GGA-PBE run on rock-salt ZrC, (001)-oriented surface, slab thickness = 18.8 Å finished: average DOS within approximately ±0.2 eV of the Fermi level = 0.138 states/eV per atom
GGA-PBE run on B2AsSb in #160, Ge_Sb center, substituted fraction x = 1/7 finished: calculated maximum bandgap in the neighbourhood of the Fermi energy = 0.733 eV, calculated highest occupied to lowest unoccupied eigenvalue gap = 0.000 eV
PBE+D3(BJ) run on TaW2SnSe3S5 in #156 finished: average DOS within approximately ±0.4 eV of the Fermi level = 0.323 states/eV per atom
r²SCAN+D3(BJ) run on Ba2ZrTiO6 in #225, Cl_O center, substituted fraction x = 1/24 finished: calculated maximum bandgap in the neighbourhood of the Fermi energy = 2.744 eV, calculated highest occupied to lowest unoccupied eigenvalue gap = 0.000 eV; vs measured: undoped Ba2ZrTiO6 (alloy, Pm-3m): band gap 3.3 eV (diffuse reflectance)
GGA-PBE run on Ir2ZnSi2 in P-3m1, (0001) surface, 16.5 Å film finished: average DOS within approximately ±0.2 eV of the Fermi level = 0.351 states/eV per atom
r²SCAN run on AgInBi in #44 finished: average DOS within approximately ±0.2 eV of the Fermi level = 0.420 states/eV per atom, avg. Fermi velocity vF = 9.681 10⁵ m/s
MACE-MPA-0 (machine-learned potential) run on MgCdZnTe3 in #156, neutral V_Cd center, 24 atoms per supercell, pure elements as reference finished: defect formation enthalpy ΔHf = 1.74 eV
HSE06@PBE run on SnS2 in #227 finished: calculated band gap = 2.02 eV; vs measured: SnS2 (P-3m1): band gap 2.28 eV (single crystal, p-type, halogen-free vapor transport, 5% excess sulfur)